r2SCAN meta-GGA predicts that tetragonal indium (I4/mmm) has a volume of 26.6 Å³/atom. Measurements on it find a volume of 26.02 Å³/atom (diffraction). r2SCAN meta-GGA gives trigonal SnCa2Te3 (P-3m1) a volume of 32.8 Å³/atom. DFT (PBEsol) predicts that La2RhPtP2 (P-6m2) has a volume of 20.3 Å³/atom. DFT (PBEsol) predicts that Rb8SiGeO8 (P1) has a volume of 20.4 Å³/atom. PET-OMat-S (machine-learned potential) predicts that rhombohedral La4Te3S (R-3m) has a volume of 31.7 Å³/atom. r2SCAN meta-GGA predicts that Mg2CdZnS4 (Cm) has a volume of 22.5 Å³/atom. r2SCAN+D3(BJ) predicts that V4AuAlB2 (Amm2) has a volume of 12.4 Å³/atom. DFT (PBEsol) gives Zr2ZnIn (Fmmm) a volume of 19.6 Å³/atom. DFT (PBEsol) gives CaSiO3 (Cmcm) a volume of 9.3 Å³/atom. Measurements on CaSiO3 (P-1) find a volume of 12.18 Å³/atom (diffraction). PET-MAD-S 1.6+D3(BJ) (machine-learned potential) gives Ag2TeCl6 (R-3) a volume of 25.2 Å³/atom. r2SCAN meta-GGA predicts that tetragonal AlZn2Mg2 (P4/mbm) has a volume of 18.1 Å³/atom. MEAM (force field) gives Mn3Ni (I4/mmm) a volume of 12.1 Å³/atom.